According to PBE, TaW (Cmmm, orthorhombic) (+2.4% biaxial strain in the (001) plane) (remark: without LO-TO splitting) has a highest Γ-point phonon frequency of 182 cm^-1.

At the PBEsol level, C40 chromium disilicide (remark: without LO-TO splitting) shows a highest Γ-point phonon frequency of 483 cm^-1. In experiments on CrSi2 (P6422), the highest zone-centre phonon is 456 cm⁻¹ (the highest Raman-active mode, at 295 K, by Raman spectroscopy, on a single crystal).

According to rev-vdW-DF2, Al₃As₂Sb (Imm2, orthorhombic) (remark: without LO-TO splitting) has a highest Γ-point phonon frequency of 345 cm^-1.

According to PBEsol, ordered In₀.₅Al₀.₅Sb (P3m1, trigonal) (+2% uniaxial strain along [11-20]) (remark: without LO-TO splitting) has a highest Γ-point phonon frequency of 303 cm^-1.

At the PBE level, MgHgZn₂O₄ (P3m1, trigonal) (+2.25% shear strain between [0001] and [1-100]) (remark: without LO-TO splitting) shows a highest Γ-point phonon frequency of 557 cm^-1.

According to PBEsol, alpha-quartz SiO2 (P3221) (+2% uniaxial strain along [0001]) (remark: without LO-TO splitting) has a highest Γ-point phonon frequency of 1146 cm^-1. In the lab, unstrained SiO2 (P3221) shows a highest zone-centre phonon of 1157 cm⁻¹ (1.5 K, infrared reflectivity fit).

At the WC level, stannite CZTSe (remark: without LO-TO splitting) shows a highest Γ-point phonon frequency of 227 cm^-1. As measured, Cu2ZnSnSe4 (I-4) has a highest zone-centre phonon of 236 cm⁻¹ (powder, Raman).

At the PBE level, MoSi2-type Cr₂Al (remark: without LO-TO splitting) shows a highest Γ-point phonon frequency of 382 cm^-1.